[DFT (LDA)] TiCo₃ (space group Pm3̄m, #221), keeping the ZrCo₃ lattice: DOS within ~0.2 eV of E_F = 1.339 states/eV per atom, average v_F = 2.238 10⁵ m/s, spin polarization near the Fermi level = -67.09 %, largest on-site spin moment = 1.030 Bohr magnetons
[OFR2] Pd₅Li₂Sb (space group I4/mmm, #139), keeping the Pd₅Cu₂Sb lattice: DOS within ~0.2 eV of E_F = 0.390 states/eV per atom
[r²SCAN+D3(BJ)] AuSe2Br6 (space group P-1), at 1 GPa: DOS within ~0.2 eV of E_F = 0.314 states/eV per atom
[DFT (LDA)] cubic ZrN, [001], [110] shear strain component = +1.5%: DOS within ~0.2 eV of E_F = 0.314 states/eV per atom, average v_F = 10.63 10⁵ m/s, energy relative to the unstrained structure = 0.794 meV atom⁻¹, shear stress τ = 1.634 GPa
[DFT (r2SCAN)] PuSi (space group F4̄3m, #216) (remark: not the ground state): DOS within ~0.2 eV of E_F = 5.276 states/eV per atom, average v_F = 0.735 10⁵ m/s, spin polarization near the Fermi level = 78.19 %, largest on-site spin moment = 5.092 Bohr magnetons, ΔE relative to Pnma = 1434 meV atom⁻¹
[AM05] UCuSn (space group P6₃/mmc, #194), +3% biaxial strain parallel to (0001): DOS within ~0.2 eV of E_F = 1.387 states/eV per atom, spin polarization near the Fermi level = 38.64 %, largest on-site spin moment = 2.422 Bohr magnetons
[r²SCAN-L] Ga₃InN₂As₂ (space group Pm, #6): DOS within ~0.2 eV of E_F = 0.075 states/eV per atom
[DFT-PBEsol] Co (space group Fm3̄m, #225): DOS within ~0.2 eV of E_F = 1.133 states/eV per atom, average v_F = 3.771 10⁵ m/s, spin polarization near the Fermi level = -73.47 %, largest on-site spin moment = 1.664 Bohr magnetons, ΔE relative to Pm3̄n = -91.43 meV atom⁻¹ [observed: Co (cubic close-packed (fcc), nanocrystalline, Fm-3m): ordered moment = 1.8 μB (film, 21.6 nm, for Co, 300 K, SQUID magnetometry)]
[DFT-PBEsol] PbCd₂Se₂Te (space group P3m1, #156), keeping the PbSn₂Se₂Te lattice: DOS within ~0.2 eV of E_F = 0.065 states/eV per atom
[DFT (LDA)] PtCu₃ (space group P4/nmm, #129), -2.4% biaxial strain parallel to (001): DOS within ~0.2 eV of E_F = 0.516 states/eV per atom
[DFT (r2SCAN)] Zn₈Pb (space group I4/mmm, #139): DOS within ~0.2 eV of E_F = 0.269 states/eV per atom
[hybrid DFT (HSE06)] Ru₄Ni₅ (space group I4/mmm, #139), keeping the Fe₄Ni₅ lattice (remark: doubtful: it relaxed to a cell whose proportions differ from the given one's by over 8%): DOS within ~0.2 eV of E_F = 0.905 states/eV per atom
[DFT-PBEsol] Cu₂GeO₃ (space group Imm2, #44): DOS within ~0.2 eV of E_F = 0.137 states/eV per atom
[DFT (r2SCAN)] La4Pb2O (space group I4/mmm), -1.2% uniaxial strain along [100]: DOS within ~0.2 eV of E_F = 1.136 states/eV per atom, energy relative to the unstrained structure = 0.918 meV atom⁻¹, axial stress under uniaxial loading (tensile positive) = -0.998 GPa
[DFT (r2SCAN)] Fe2Si (space group P-3m1) (remark: doubtful): DOS within ~0.2 eV of E_F = 0.355 states/eV per atom, spin polarization near the Fermi level = 69.51 %, largest on-site spin moment = 2.763 Bohr magnetons
[SCAN] MnTaMoIr (space group F-43m) (remark: doubtful): DOS within ~0.2 eV of E_F = 0.695 states/eV per atom, average v_F = 2.885 10⁵ m/s, spin polarization near the Fermi level = 83.25 %, largest on-site spin moment = 3.485 Bohr magnetons
[MVS] TiMnFePt (space group Pmmm, #47), uniaxial strain ∥ [001]: +2.4%, transverse dimensions constant (remark: doubtful): DOS within ~0.2 eV of E_F = 0.552 states/eV per atom, average v_F = 2.919 10⁵ m/s, spin polarization near the Fermi level = -76.32 %, largest on-site spin moment = 3.489 Bohr magnetons
[DFT-PBEsol] Ni₃In₂Se₂ (space group R3̄m, #166), +0.5% uniaxial strain parallel to [11̄00]: DOS within ~0.2 eV of E_F = 0.536 states/eV per atom, energy relative to the unstrained structure = 0.101 meV atom⁻¹, axial stress under uniaxial loading (tensile positive) = 0.422 GPa
[DFT-PBEsol] Y₈Pd (space group P6̄2m, #189), -2.4% biaxial strain in (0001), no Poisson relaxation: DOS within ~0.2 eV of E_F = 1.168 states/eV per atom, energy relative to the unstrained structure = 12.65 meV atom⁻¹, mean biaxial stress (tension positive) = -2.976 GPa
[DFT (r2SCAN)] NbRu₄Mo₅ (space group P4/mmm, #123): DOS within ~0.2 eV of E_F = 1.175 states/eV per atom
[r²SCAN+rVV10] NbMoTe₄ (space group Amm2, #38), -1.6% uniaxial strain parallel to [100]: DOS within ~0.2 eV of E_F = 0.572 states/eV per atom, energy relative to the unstrained structure = 2.378 meV atom⁻¹, axial stress under uniaxial loading (tensile positive) = -1.770 GPa
[DFT-PBEsol] Ra₂LaOsO₆ (space group Fm3̄m, #225), +1% biaxial strain parallel to (001): DOS within ~0.2 eV of E_F = 0.246 states/eV per atom, spin polarization near the Fermi level = 51.44 %, largest on-site spin moment = 1.891 Bohr magnetons, energy relative to the unstrained structure = 2.555 meV atom⁻¹, mean biaxial stress (tension positive) = 2.820 GPa
[DFT-PBEsol] AgGe₂As₃ (space group Imm2, #44): DOS within ~0.2 eV of E_F = 0.164 states/eV per atom
[OFR2] Cr2PdTe6 (space group P-31m), +1% uniaxial strain along [11-20]: DOS within ~0.2 eV of E_F = 0.416 states/eV per atom, spin polarization near the Fermi level = 29.70 %, largest on-site spin moment = 2.877 Bohr magnetons